First-principles data

## Li7TaO6 [R3], sheared by +4.5% between the [11-20] and [1-100] axes
r²SCAN results
calculated lowest direct band-gap energy E_dir: 5.168 eV

## ZnSnP14 [Pnma], -3% uniaxial strain along [010]
TASK results
calculated lowest direct band-gap energy E_dir: 1.733 eV
expt.: unstrained ZnSnP14 (Pnma): band gap = 1.6 eV

## BeCN2 [I-42d], under biaxial strain of -0.75% in the (001) plane
PBE0 results
calculated lowest direct band-gap energy E_dir: 6.637 eV

## wadsleyite (Mg2SiO4) [Imma]
HSE results
calculated lowest direct band-gap energy E_dir: 6.646 eV
median optical transition energy: 14.69 eV
expt.: Mg2SiO4 (Pnma): optical gap = 8.4 eV (optical absorption and reflectivity)